TiPdAu$_6$ (space group #12), uniaxial strain ε = -2% along [100] by r²SCAN -> volume 16.9 Å^3/atom
NbCu$_3$ (space group #221) by GGA-PBEsol -> volume 13.4 Å^3/atom
Cs4Ge2Cl4IBr3 (space group Amm2) by r²SCAN -> volume 37.1 Å^3/atom
Ba$_3$Pd$_2$P$_4$ (space group #12) by HISS -> volume 23.7 Å^3/atom
CaLu$_2$O$_4$ (space group #227) by CAM-B3LYP -> volume 15.2 Å^3/atom; vs experimental value: CaLu2O4 (Pnma): volume = 13.29 Å³/atom (diffraction)
LiSeAsS (space group #8) by r²SCAN -> volume 20.6 Å^3/atom
BeAg2SnSe4 (space group I-42m), -1% biaxial strain in the (001) plane by r²SCAN -> volume 24.2 Å^3/atom
Ba$_2$FeCu$_3$Ga$_{10}$ (space group #8), under 7.5 GPa by GGA-PBEsol -> volume 16.6 Å^3/atom
Ca2NiAu3Ga4 (space group P-4m2) by r²SCAN -> volume 19.3 Å^3/atom
chalcopyrite copper aluminum disulfide by PET-OMAD-S (machine-learned potential) -> volume 18.0 Å^3/atom; vs experimental value: volume = 18.38 Å³/atom (diffraction)
TiMoSe$_2$Te$_2$ (space group #156), +0.8% (0001) biaxial strain by r²SCAN+rVV10 -> volume 24.4 Å^3/atom
Y$_2$Co$_4$Si$_3$P (space group #99), uniaxial strain ε = -2% along [110] by r²SCAN -> volume 14.1 Å^3/atom